Computed values

[PET-OMAD-S (machine-learned potential)] Ba2Au (space group R-3m): volume = 46.0 Å³/atom
[MACE-MPA-0 (machine-learned potential)] ordered CdSe0.5S0.5 (space group Cmmm): volume = 29.6 Å³/atom
[DFT (r2SCAN)] magnesium metastannate (space group R-3c): volume = 11.5 Å³/atom
[DFT-PBEsol] BaMgHg2Al2 (space group P-3m1): volume = 24.3 Å³/atom
[PET-MAD-S 1.6 (machine-learned potential)] ordered FrRb0.5K1.5H3 (space group Cm): volume = 27.4 Å³/atom
[PET-MAD-S 1.6 (machine-learned potential)] Al2Te3 (space group Imm2): volume = 32.4 Å³/atom
[mBEEF] Ca2AgY (space group P4mm): volume = 33.3 Å³/atom
[DFT-PBEsol] Ru2TiMoSi4 (space group Pm): volume = 13.5 Å³/atom
[LAK] SnHfO3 (space group R3m), -3% biaxial strain in the (0001) plane: volume = 14.1 Å³/atom
[MACE-MPA-0 (machine-learned potential)] CaMgCu (space group P4/nmm): volume = 23.7 Å³/atom
[PET-MAD-S 1.6 (machine-learned potential)] ordered Mg0.5Hg0.5Te0.25Se0.75 (space group Fmm2): volume = 29.6 Å³/atom
[PET-OMat-S (machine-learned potential)] GaB3PAs3 (space group Cm): volume = 15.5 Å³/atom
[DFT (LDA)] ScCd3AlO6 (space group R3m): volume = 12.9 Å³/atom
[DFT (r2SCAN)] ordered PtS0.5Se0.5 (space group P-4m2), -3% uniaxial strain along [110]: volume = 20.0 Å³/atom
[r2SCAN+D3(BJ)-ATM] Cd2HgO3 (space group R-3m): volume = 15.0 Å³/atom
[r2SCAN+D3(BJ)] L12 Pt3In (space group Pm-3m), +1.6% biaxial strain in the (111) plane: volume = 16.2 Å³/atom [expt.: unstrained Pt3In (Pm-3m): volume = 15.86 Å³/atom (diffraction)]
[HSE06+D3] Sr4SeSBr4 (space group C2/m): volume = 33.9 Å³/atom
[hybrid DFT (HSE06)] Cu5Ag (space group P2/m): volume = 13.0 Å³/atom
[DFT (r2SCAN)] W3TiC4 (space group Cmm2): volume = 10.4 Å³/atom
[DFT (r2SCAN)] sodium pentasulfide (space group C2/m): volume = 21.0 Å³/atom [expt.: Na2S5 (Pnma): volume = 23.19 Å³/atom (diffraction)]
[DFT (r2SCAN)] AgCuAl2 (space group I-4m2): volume = 14.8 Å³/atom
[PET-OMAD-S (machine-learned potential)] Si3CGe2 (space group I-4m2), -3.6% uniaxial strain along [110]: volume = 16.7 Å³/atom
[DFT (r2SCAN)] Ag2LiSbTe4 (space group I-42m): volume = 33.4 Å³/atom
[r2SCAN+SOC] LiSi2P3 (space group Imm2): volume = 19.0 Å³/atom